* LiAg3O2 in Amm2: HSE06 hybrid DFT computed band gap 0.45 eV
* RbKF2 in R-3m: DFT-LDA computed band gap 6.03 eV
* Ga2AsSb in Cm, under uniaxial strain of -3% in the [100] direction: CAM-B3LYP computed band gap 2.97 eV; vs experimental value: unstrained GaAs0.5Sb0.5 (alloy, F-43m): band gap 0.81 eV
* Pb3CdSSe3 in Imm2, biaxial ε_∥ = -1%, (001) plane: HSE06 hybrid DFT computed band gap 1.28 eV
* Cs2Ag2TiS4 in C222: HISS computed band gap 2.75 eV; vs experimental value: Cs2Ag2TiS4 (P42/mcm): band gap 2.44 eV (optical absorption)
* L12 TaRh3 in Pm-3m, under uniaxial strain of -2.4% in the [110] direction: r2SCAN meta-GGA computed band gap 0.00 eV
* CuGaAl in F-43m: r2SCAN meta-GGA computed band gap 0.00 eV
* GaAlSb2 in P2/m: M06-2X (remark: doubtful) computed band gap 2.28 eV